TiFeCoGa [F-43m] by AM05 => electronic DOS in a window of about ±0.2 eV centered on the Fermi energy 0.188 states/eV per atom, average electron speed at the Fermi level 2.342 10⁵ m/s
CdIn7 [Fm-3m] by SevenNet-l3i5 (machine-learned potential) => V/N 27 Å^3/atom
C6H4S4 [P-1], external pressure of 3 GPa by MVS (remark: doubtful) => electron effective mass m* 2.17 m_0
ZnS2C2Se6F6 [R-3], external pressure of 6 GPa by rev-vdW-DF2 => V/N 16 Å^3/atom
3R-copper(I) gallium oxide by AM05 => electron effective mass m* 0.44 m_0
Sr2PtAuZn12 [I4/mmm] by PET-OMAD-S (machine-learned potential) => V/N 19 Å^3/atom
AgSnGaF6 [P3], under biaxial strain of +1.5% in the (0001) plane by r²SCAN+rVV10 => lattice strain perpendicular to the (0001) planes -1.293 %
Cu5SnSi [P4/mmm], -1% uniaxial strain along [110] by r2SCAN => calculated energy band gap 0.0 eV
PtCu3 [Pmm2] by LDA (remark: doubtful: it includes the strain energy of another functional's geometry) => heat of formation -0.1 eV per atom; vs experiment: PtCu3 (Pm-3m): formation enthalpy -43.2 kJ/mol
SrCoCuZn [R3m] by PBEsol+SOC => electronic DOS in a window of about ±0.2 eV centered on the Fermi energy 0.969 states/eV per atom, highest spin moment of any atom 0.692 μB, maximum on-site orbital magnetic moment (absolute value) 0.105 μB
Bi4Se7S [Cm], uniaxially strained by -2.4% along [010] by HSE06+D3(BJ) => calculated minimum direct band gap 1.303 eV
AlAsSiS [P3m1], under biaxial strain of +1% in the (0001) plane by RS-DDH => calculated energy band gap 2.0 eV
C14H14Cl2ZnN2O [P-1], on the lattice of C14H14Cl2HgN2O by LDA (remark: doubtful) => harmonic mean of the directional hole effective masses 2.342 m_0
Cs2AuP [Cmcm] by PBEsol => transverse acoustic velocity vT in polycrystalline form 1.028 km/s, Debye temperature derived from elastic moduli 106.8 K
NaBrF2 [R-3m], external pressure of 15 GPa by SCAN+rVV10 => electron effective mass m* 0.72 m_0
bismuth selenide iodide [P21/m] by LDA => V/N 33 Å^3/atom; vs experiment: BiSeI (Pnma): volume 32.34 Å³/atom (293 K, diffraction)
Na2SnMoN4 [I-4] by r2SCAN => V/N 15 Å^3/atom
Pb3SnSe2Te2 [P4mm] by PET-OMat-S (machine-learned potential) => V/N 33 Å^3/atom
Cu5Al6 [Immm] by optB88-vdW => calculated energy band gap 0.0 eV
EuCa6 [R-3], +1.2% biaxial strain in the (0001) plane by r2SCAN => spin polarization around the Fermi energy 14.23 %, highest spin moment of any atom 6.705 μB
Zn3Ge [Immm] by PBEsol => heat of formation 0.1 eV per atom
NiCu6Zn [P4/mmm] by SCAN (remark: doubtful: it includes the strain energy of another functional's geometry) => heat of formation 0.0 eV per atom
RhPt5Ru4 [P4/mmm] by SOGGA (remark: doubtful: it includes the strain energy of another functional's geometry) => heat of formation 0.1 eV per atom
SRO327 [I4/mmm], +1.8% shear deformation between [110] and [001] by PBEsol => magnetization M 0.3 μB per atom